Calculated properties

YScInN₃ [Cm, no. 8], +4.5% [001]/[010] shear strain by PBEsol -> calculated min. direct gap 1.189 eV
Sc₂ZrAs₂S₂ [Pmmm, no. 47] by PBE (remark: doubtful: it includes the strain energy of another functional's geometry) -> E_f -1.33 eV per atom
PtAsF, isolated sheet, uniaxially strained in-plane by +3%, normal to a shortest lattice vector by r2SCAN (remark: without LO-TO splitting) -> maximum zone-center phonon frequency (no LO-TO splitting) 344 cm-1
CdMnS₂ [Cm, no. 8], +2.4% uniaxial strain parallel to [100] by r2SCAN -> maximum spin magnetic moment on a single atom 4.259 Bohr magnetons
Ga₂Al₃P₃As₂ [Cm, no. 8], -4.5% (100) biaxial strain by GFN1-xTB (tight binding) -> strain energy per atom 38.82 meV/atom, direction-averaged in-plane stress σip (positive for tension) -6.535 GPa
Sn₃S₂Te [P-3m1, no. 164] by LDA -> E_f -0.38 eV per atom
InGaSSe [P-6m2, no. 187], -2% (0001) biaxial strain by PET-MAD-S 1.6+D3(BJ) (machine-learned potential) -> strain energy per atom 7.031 meV/atom, direction-averaged in-plane stress σip (positive for tension) -2.320 GPa
Fe₃Co₃Ga₂C [P4mm, no. 99] by rSCAN -> near-Fermi-level density of states (DOS, window half-width ≈ 0.2 eV) 0.539 states/eV per atom, spin polarisation of the electronic states near the Fermi level -16.75 %, maximum spin magnetic moment on a single atom 2.806 Bohr magnetons
Cs2SnF6 [Fm-3m] by PBEsol -> arithmetic mean of the Voigt and Reuss shear moduli 5.65 GPa, modulus of elasticity (Hill average) 14.96 GPa, c11 21.84 GPa, c12 10.24 GPa, c44 5.55 GPa
hcp Zn [P63/mmc] by vdW-DF -> near-Fermi-level density of states (DOS, window half-width ≈ 0.2 eV) 0.203 states/eV per atom, mean Fermi velocity ⟨vF⟩ 13.39 10⁵ m/s
Pb3Si2C3 [P3m1], on the lattice of Ge3Si2C3 by LDA -> near-Fermi-level density of states (DOS, window half-width ≈ 0.2 eV) 0.154 states/eV per atom
alpha-TeO₂ [P4₁2₁2, no. 92], -1.2% uniaxial strain parallel to [110] by PET-OMAD-S (machine-learned potential) -> mean atomic volume 14.3 Å³/atom [experimental value: unstrained TeO2 (P41212): volume 14.70 Å³/atom (diffraction)]